DFT results

| Formula | Symmetry | System | Method | Remark | Result | experiment |
|---|---|---|---|---|---|---|
| NiPt2Co | Cmmm, no. 65 | (010) biaxial strain, ε∥ = +2%, ε⊥ = 0 | GGA-PBEsol | - | theoretical bandgap energy 0.00 eV | - |
| NbTaSc2O8 | P2, no. 3 | -1.2% uniaxial deformation along [100] | TPSS | doubtful | hole conductivity effective mass (directional harmonic mean) 1.797 m₀ | - |
| Co7Mo3Nb2Al | R3m, no. 160 | - | r²SCAN | doubtful | cell volume per atom 13.2 Å3/atom | - |
| AlAgLi2 | F-43m, no. 216 | - | rev-vdW-DF2 | - | cell volume per atom 15.7 Å3/atom | volume = 16.00 Å³/atom (diffraction) |
| PbGe2Si2 | R3m | at 1 GPa | GGA-PBE | - | density of states N(E) averaged over approximately EF ± 0.2 eV 0.089 states/eV per atom | - |
| Ti2InN | P63/mmc | +3% uniaxial strain along [0001] | GGA-PBEsol | - | density of states N(E) averaged over approximately EF ± 0.2 eV 0.472 states/eV per atom | - |
| C14 Mn2Ta | - | biaxial ε∥ = -3%, (10-10) plane | GGA-PBEsol | - | unit cell dimension c 7.560 angstrom; calculated density 13.05 g/cm^3; avg. NN distance rNN 2.418 angstrom; minimum first-shell distance around Ta 2.685 angstrom; distance from Ta to its farthest first-shell neighbor 2.962 angstrom; ε⊥ (normal to the (10-10) plane) 3.416 % | unstrained Mn2Ta (C14, P63/mmc): a = 4.87, c = 7.96 Å |
| cubic indium(III) nitride | - | - | GFN1-xTB (tight binding) | - | polycrystalline shear modulus in the Voigt-Reuss-Hill approximation 30.84 GPa; E_VRH 81.67 GPa; elastic stiffness coefficient c11 110.4 GPa; elastic stiffness coefficient c12 60.93 GPa; elastic stiffness coefficient c44 35.72 GPa; isotropic Poisson ratio (VRH) 0.324 | - |
| GeSi7 | P-43m, no. 215 | - | PET-OMAD-S (machine-learned potential) | without LO-TO splitting | ω_max(Γ) 495 cm-1 | - |
| CrNbW2N4 | P3m1, no. 156 | (0001) biaxial strain, ε∥ = +2%, ε⊥ = 0 | GGA-PBEsol | - | density of states N(E) averaged over approximately EF ± 0.4 eV 0.511 states/eV per atom; strain energy Es 19.77 meV atom⁻¹; average in-plane stress (σxx + σyy)/2 (tensile > 0) 15.56 GPa | - |
| Ti2CaSrO6 | I-42m, no. 121 | +0.5% uniaxial deformation along [110] | r²SCAN | - | lattice parameter a 5.454 angstrom; unit cell dimension c 7.832 angstrom; calculated density 4.554 g/cm^3; avg. NN distance rNN 2.067 angstrom; minimum first-shell distance around Ca 2.463 angstrom; distance from Ca to its farthest first-shell neighbor 2.727 angstrom | - |
| Sc2GeSiO7 | C2/m, no. 12 | C2/m configuration, 100% heteroatomic pairs | GGA-PBEsol | - | calculated density 3.820 g/cm^3; avg. NN distance rNN 1.757 angstrom; lattice parameter a 10.39 angstrom; cell length b 8.622 angstrom; unit cell dimension c 6.486 angstrom; angle between the a and c axes of the conventional cell 115.1 degrees | - |
| rutile-type tungsten(IV) oxide | - | - | revPBE | - | density of states N(E) averaged over approximately EF ± 0.2 eV 0.310 states/eV per atom | - |
| 1T-SnSe2 | P-3m1 | +2% uniaxial strain along [1-100] | PBE+D3(BJ) | - | strain energy Es 2.722 meV atom⁻¹; tension-positive uniaxial stress 1.685 GPa | - |
| Al2GaP3 | Cc, no. 9 | biaxial ε∥ = +2.4%, (010) plane | PET-MAD-S 1.6+D3(BJ) (machine-learned potential) | - | cell volume per atom 20.9 Å3/atom | - |
| BiSbSe3 | - | sheet, under an in-plane biaxial strain of -2% | PET-MAD-S 1.6 (machine-learned potential) | - | strain energy Es 5.613 meV atom⁻¹; average in-plane stress (tensile positive) -1.586 N/m | - |
| Al2CS | R3m, no. 160 | - | GGA-PBE | - | softest optical mode frequency at q = 0 (negative if unstable) 146.9 cm-1; average electronic part of the relative permittivity 7.015 | - |
| HgCd5S6 | Cm, no. 8 | - | GGA-PBE | - | hole conductivity effective mass (directional harmonic mean) 0.234 m₀ | - |
| Zn3SSeTe | P3m1, no. 156 | - | revPBE+D3(BJ) | doubtful: it includes the strain energy of another functional's geometry | formation energy -0.55 eV/atom | - |
| MgSn7O8 | R3m, no. 160 | - | vdW-DF-C09 | - | cell volume per atom 18.1 Å3/atom | - |
| PbSiC2 | P6_3mc, no. 186 | - | GGA-PBE | - | formation energy 0.85 eV/atom | - |
| SnSi6C7 | R3m, no. 160 | +1.5% uniaxial deformation along [11-20] | GGA-PBE | - | cell volume per atom 11.4 Å3/atom | - |
| NbTaAl2O8 | Cm, no. 8 | biaxial ε∥ = -1.5%, (001) plane | GGA-PBE | - | distance from Al to its farthest first-shell neighbor 2.041 angstrom; ε⊥ (normal to the (001) plane) 0.969 % | - |
| lithium niobite (LiNbO2) | P6_3/mmc, no. 194 | (11-20) biaxial strain, ε∥ = +2%, ε⊥ = 0 | GGA-PBEsol | without LO-TO splitting | ω_max(Γ) 683 cm-1 | - |